Computed values

compound	space group	system	experiment	method	remark	result
KAgRuF6	#149	-	-	r2SCAN+D3(BJ)	-	maximum local spin moment 1.343 Bohr magnetons
CdCl2	Fdd2	-	CdCl2 (R-3m): band gap = 6.4 eV (single crystal, near-normal-incidence reflectance)	DFT-r2SCAN	-	calculated band gap 3.74 eV
Fe3Ga	-	(10-10) film, about 13 Å thick, with Ti for the outermost Fe	-	BEEF-vdW	doubtful	net magnetization 1.21 Bohr magnetons per atom
SrCa3Pt2Pd	#160	-	-	r2SCAN+SOC	-	near-Fermi-level density of states (DOS, window half-width ≈ 0.4 eV) 0.299 states/eV per atom; formation energy referenced to the R-3m phases of Ca4Pt2Pd and Sr4Pt2Pd 3.610 meV atom⁻¹
BeZn2STe2	#186	-	-	DFT-HSE06	-	calculated band gap 1.46 eV
Ca4Pt2Pd	-	thin (0001)-oriented layer, about 8 Å thick (on the ordered crystal's own axes)	-	DFT (LDA)	-	near-Fermi-level density of states (DOS, window half-width ≈ 0.2 eV) 0.337 states/eV per atom
Al6PSb5	#25	-	-	BEEF-vdW	-	calculated band gap 0.80 eV
W2RuPt	#139	-	-	DFT-r2SCAN	-	lattice parameter a 3.902 Å; c lattice constant 7.847 Å; density 18.45 g/cm³; mean distance to the closest neighbouring atom 2.759 Å; min. internuclear distance 2.759 Å
SrAuBi	#194	neutral Sr vacancy (V_Sr), 24-atom cell	-	DFT-PBEsol	-	calculated E_LUMO − E_HOMO 0.000 eV
BaCaNi2Si2	P4mm	K substituting for Ba, 1 in 4	-	TM	doubtful: it includes the strain energy of another functional's geometry	substitutional energy 1.27 eV
Y3PtPd2Sn3	#157	neutral antisite Pd on the Y sublattice (Pd_Y), 27-atom cell, from the pure elements	-	DFT-PBEsol	-	defect formation energy 2.68 eV
CaAu6Zn6	#191	neutral antisite Zn on the Au sublattice (Zn_Au) (15-fold site), 39-atom cell, from the pure elements	-	DFT-PBEsol	-	defect formation energy 0.07 eV
ScPdNi2	#123	neutral Pd vacancy (V_Pd), 32-atom cell	-	DFT-r2SCAN	-	near-Fermi-level density of states (DOS, window half-width ≈ 0.4 eV) 0.681 states/eV per atom; DOS spin polarization near EF -49.71 %; maximum local spin moment 0.360 Bohr magnetons
Pt4Pd4Bi	I4/mmm	-	-	rev-vdW-DF2	doubtful: it includes the strain energy of another functional's geometry	formation enthalpy -0.02 eV/atom
D022 tantalum trialuminide	-	Hg substituting for Al (Hg_Al) (site 1 of 2), 1 in 27	-	DFT-r2SCAN	-	substitutional energy 1.55 eV
TbNiSb2(100) surface	#129	8.6 Å film	-	DFT-PBEsol	-	near-Fermi-level density of states (DOS, window half-width ≈ 0.2 eV) 2.224 states/eV per atom; DOS spin polarization near EF -69.97 %; maximum local spin moment 5.802 Bohr magnetons
Pt2NiAgAl6(11-20) surface	#156	6.3 Å film	-	DFT-HSE06	-	work function Φ 4.69 eV
SrAg2S2(0001) surface	#164	20.7 Å film	-	HLE17	doubtful: the run may have ended in a false, metastable or unconverged electronic or spin state	E_vac − E_VBM 5.74 eV
KHBr2(11-20) surface	#194	5.1 Å film	-	DFT-PBEsol	-	calculated band gap 4.95 eV
YTiCu2Pd4	Pmm2	-	-	DFT-PBEsol	-	near-Fermi-level density of states (DOS, window half-width ≈ 0.4 eV) 0.547 states/eV per atom; formation energy referenced to the Pmm2 phases of YTiPd6 and YTiCu6 -39.80 meV atom⁻¹
Lu3Au3Sb4	#220	As substituting for Sb (As_Sb), 1 in 16	-	DFT-HSE06	-	calculated max. energy gap near EF 1.012 eV; calculated E_LUMO − E_HOMO 1.012 eV
Ba2Hf3O8	#12	S substituting for O (S_O) (site 1 of 3), 1 in 16	-	mBJ	-	calculated max. energy gap near EF 5.443 eV; calculated E_LUMO − E_HOMO 5.443 eV
Ga7PAs5Sb	#8	neutral antisite Ga on the As sublattice (Ga_As) (site 3 of 5), 42-atom cell	-	DFT-r2SCAN	-	average displacement of first-nearest-neighbor atoms away from the defect site -0.025 Å; largest host-atom relaxation distance 0.054 Å
gadolinium disulfide(001) surface	#14	3.9 Å film	-	DFT-PBEsol	-	surface energy 0.58 J/m²